First-principles data

[PBE+D3(BJ)] ZrSnTe₄ (P3m1): a-axis lattice constant = 4.003 Å, cell parameter along the c axis = 13.09 Å
[rVV10] TiGaCl6 (R3): a-axis lattice constant = 6.209 Å, cell parameter along the c axis = 17.17 Å, calculated density = 2.870 g/cm^3, mean distance to the closest neighbouring atom = 2.418 Å, average layer-to-layer distance = 5.724 Å
[PBE] Sr2HfNbO6 (P4/mmm): a-axis lattice constant = 5.802 Å, cell parameter along the c axis = 4.096 Å, calculated density = 6.535 g/cm^3, mean distance to the closest neighbouring atom = 2.208 Å, avg. distance from Nb to its 6 NNs = 2.035 Å
[PBEsol] K2GeF6 (P-3m1): a-axis lattice constant = 5.629 Å, cell parameter along the c axis = 4.645 Å, calculated density = 3.450 g/cm^3, mean distance to the closest neighbouring atom = 2.046 Å, avg. distance from K to its 12 NNs = 2.872 Å [experiment: a = 5.62, c = 4.65 Å (Debye-Scherrer X-ray powder diffraction), density = 3.32 g/cm³]